Calculated properties

Crystal	Space group	Case	lab value	Method	Result
K1 Rh1 S2	P-3m1	-	-	OFR2	calculated direct gap E<sub>g</sub>,dir 1.338 eV
Mg3Hg3S4Se2	P3m1	on the lattice of Cd3Hg3S4Se2	-	B3PW91	calculated direct gap E<sub>g</sub>,dir 1.137 eV
AlIn2GaO6	P-6m2	on the lattice of ScIn2GaO6	-	HSE	calculated direct gap E<sub>g</sub>,dir 3.159 eV
K2NiF4-type Ca<sub>2</sub>SiO<sub>4</sub>	I4/mmm	biaxial ε<sub>∥</sub> = +2%, (100) plane	-	PBE0	calculated direct gap E<sub>g</sub>,dir 7.632 eV; strain energy 8.340 meV per atom; average in-plane stress (σ<sub>xx</sub> + σ<sub>yy</sub>)/2 (tensile > 0) 6.101 GPa
Li2AgAsS4	I-42m	+3% biaxial strain in the (100) plane	-	r²SCAN	calculated direct gap E<sub>g</sub>,dir 1.996 eV
ilmenite-type MgGeO<sub>3</sub>	R-3	+3% equibiaxial strain in (10-10), other strain components zero	unstrained MgGeO3 (Pbca): optical gap = 5.68 eV (polycrystal, 295 K, diffuse reflectance)	HSE	calculated direct gap E<sub>g</sub>,dir 5.491 eV; strain energy 21.75 meV per atom; average in-plane stress (σ<sub>xx</sub> + σ<sub>yy</sub>)/2 (tensile > 0) 11.16 GPa
As1 Cd1 Ga1 Se1	R3m	same cell size and shape as CdInAsSe	-	HSE	calculated direct gap E<sub>g</sub>,dir 0.315 eV
ordered Mg<sub>0.4</sub>Zn<sub>0.6</sub>S<sub>0.8</sub>Se<sub>0.2</sub>	I-4m2	-	-	HSE	calculated direct gap E<sub>g</sub>,dir 3.477 eV